| Formula | Space group | System | Functional | Remark | Result | measured |
|---|---|---|---|---|---|---|
| TlCdAsCl6 | P312 | at the lattice parameters of TlCdSbCl6 | r2SCAN | without LO-TO splitting | maximum zone-center phonon frequency (no LO-TO splitting) 248 cm^-1 | - |
| Ag3Bi | Pmmn | - | HSE06 | - | frequency of the lowest Γ-point optical mode (negative values denote imaginary frequencies) 47.29 cm^-1 | - |
| Ag2HgSnS2Se2 | Fmm2 | (001)-plane biaxial strain: -1.2% | PBEsol | - | energy relative to the unstrained structure 1.011 meV per atom; half-trace of the in-plane stress tensor (compression negative) -0.530 GPa | - |
| Mo2SiP | Pmn21 | - | PBEsol | - | formation enthalpy -0.51 eV/atom | - |
| germania | I41/amd | - | r2SCAN | - | frequency of the highest optical mode at Γ in the computed cell 831.4 cm^-1 | - |
| At2Cl | C2 | - | HISS | - | theoretical energy gap 1.88 eV | - |
| Zr4Co4ZnAg | C2/m | - | PBEsol | - | D(E) averaged from about 0.4 eV below to about 0.4 eV above E_F 0.925 states/eV per atom; shear modulus (VRH average) 41.71 GPa; Young's modulus (Voigt–Reuss–Hill average) 115.0 GPa; frequency of the highest optical mode at Γ in the computed cell 270.1 cm^-1; enthalpy of mixing ΔH_mix from the Immm end members Zr2Co2Ag and Zr2Co2Zn -0.875 meV per atom; ν_H 0.379 | - |
| Cu2HgPbS4 | I-42m | - | PET-OMAD-S (machine-learned potential) | - | V/N 21.6 Å3/atom | - |
| Ga3AlN3As | Cm | - | PBEsol | - | frequency of the lowest Γ-point optical mode (negative values denote imaginary frequencies) 72.12 cm^-1 | - |
| BeCd2ZnSe4 | R3m | - | r2SCAN | - | formation enthalpy -0.74 eV/atom | - |
| SrCaMgN6C6O6 | R3 | - | optB88-vdW | doubtful | m_e* 2.26 m₀ | - |
| BaLa2TiO6 | R3 | - | PBEsol | - | stiffness matrix element C13 62.35 GPa; stiffness matrix element C33 90.76 GPa; stiffness matrix element C44 29.01 GPa; ν_H 0.345; polycrystalline longitudinal elastic wave velocity v_l 4.898 km/s; transverse wave speed c_T in a polycrystalline solid 2.380 km/s | - |
| wurtzite boron phosphide | P63mc | (0001) biaxial strain, ε_∥ = -3%, ε_⊥ = 0 | r2SCAN | - | theoretical minimum direct energy gap 2.869 eV | BP (F-43m): smallest direct gap 4.25 eV (film, photo- and electroreflectance) |
| C | Fd-3m | +2.4% uniaxial strain along [111] | AIREBO (force field) | - | V/N 5.8 Å3/atom | unstrained C (Fd-3m): volume 5.67 Å³/atom (313 K, diffraction) |
| Ba2SrMn2O8 | R-3m | (0001)-plane biaxial strain: -0.75% | r2SCAN+rVV10 | - | V/N 14.7 Å3/atom | - |
| Mn6SiGe2 | P-62m | - | HSE06 | - | total magnetic moment per atom 2.52 μB/atom | - |